Computed values

Cd3ZnTe4 (Pm); DFT-HSE06; theoretical largest energy gap near the Fermi level: 1.600 eV; theoretical ε(lowest unoccupied) − ε(highest occupied): 1.600 eV
GaInSTe (P-6m2), I incorporated on the Te sublattice, 1 in 8; HSE06+D3(BJ); theoretical largest energy gap near the Fermi level: 0.633 eV; theoretical ε(lowest unoccupied) − ε(highest occupied): 0.000 eV
O$_{3}$W (Pbcm), N incorporated on the O sublattice (site 1 of 3), 1 in 24; r2SCANh; theoretical largest energy gap near the Fermi level: 1.578 eV; theoretical ε(lowest unoccupied) − ε(highest occupied): 1.578 eV; net μ$_{spin}$ per cell: 1 Bohr magnetons; maximum atom-resolved spin moment: 0.571 Bohr magnetons; vs experimental value: undoped O3W (phase not stated): band gap 2.8 eV (orthorhombic)
double perovskite F$_{6}$InNaRb$_{2}$, Li incorporated on the Na sublattice, 1 in 4; WC; theoretical largest energy gap near the Fermi level: 5.423 eV; theoretical ε(lowest unoccupied) − ε(highest occupied): 5.423 eV
ordered CdS$_{0.875}$Se$_{0.125}$ (Pmm2), neutral Cd self-interstitial, 32-atom cell; mBEEF; theoretical largest energy gap near the Fermi level: 1.123 eV; theoretical ε(lowest unoccupied) − ε(highest occupied): 0.189 eV
B-O$_{5}$V$_{2}$; DD-RSH-CAM; theoretical largest energy gap near the Fermi level: 3.163 eV; theoretical ε(lowest unoccupied) − ε(highest occupied): 3.163 eV; vs experimental value: O5V2 (orthorhombic layered (Pmmn)): optical gap 2.38 eV (optical reflectance)
Ge2Si (Pmm2), neutral Si-on-Ge antisite (site 8 of 8), 48-atom cell; DFT (LDA); theoretical largest energy gap near the Fermi level: 0.271 eV; theoretical ε(lowest unoccupied) − ε(highest occupied): 0.271 eV
ordered Ga$_{0.75}$Al$_{0.25}$As (Pmm2); AM05; theoretical largest energy gap near the Fermi level: 0.847 eV; theoretical ε(lowest unoccupied) − ε(highest occupied): 0.847 eV; vs experimental value: Ga0.75Al0.25As (alloy, F-43m): band gap 1.81 eV (film, 300 K, direct, reflectivity)
ordered Cs$_{1.5}$K$_{0.5}$S (P-4m2), Bi incorporated on the S sublattice, 1 in 8; DFT-PBEsol (remark: doubtful); theoretical largest energy gap near the Fermi level: 0.963 eV
ordered InSe$_{0.75}$S$_{0.25}$, ultrathin sheet; HSEsol+SOC; theoretical largest energy gap near the Fermi level: 2.247 eV; theoretical ε(lowest unoccupied) − ε(highest occupied): 2.247 eV
CdMg$_{3}$O$_{7}$Zn$_{3}$ (R3m); DFT-HSE06; theoretical largest energy gap near the Fermi level: 2.137 eV; theoretical ε(lowest unoccupied) − ε(highest occupied): 2.137 eV
Mg4CdTe5 (R3m), neutral Te vacancy (site 3 of 5), 30-atom cell; DFT-PBEsol; theoretical largest energy gap near the Fermi level: 1.376 eV; theoretical ε(lowest unoccupied) − ε(highest occupied): 1.376 eV
Ba$_{3}$Sb$_{3}$Y (C2/c); DFT-HSE06; theoretical largest energy gap near the Fermi level: 0.749 eV; theoretical ε(lowest unoccupied) − ε(highest occupied): 0.749 eV
stannite-type CdCu$_{2}$Se$_{4}$Sn; DFT-HSE06 (remark: doubtful); theoretical largest energy gap near the Fermi level: 0.619 eV; vs experimental value: band gap 0.89 eV (tetragonal)
ordered PbSe$_{0.25}$Te$_{0.75}$ (P-1), In incorporated on the Pb sublattice (next to 1 Se and 5 Te), 1 in 16; r2SCAN+rVV10; theoretical largest energy gap near the Fermi level: 0.226 eV; theoretical ε(lowest unoccupied) − ε(highest occupied): 0.000 eV
CSi (P3m1); DFT-HSE06; theoretical largest energy gap near the Fermi level: 2.634 eV; theoretical ε(lowest unoccupied) − ε(highest occupied): 2.634 eV; vs experimental value: CSi (6H, P63mc): band gap 3.0 eV (300 K)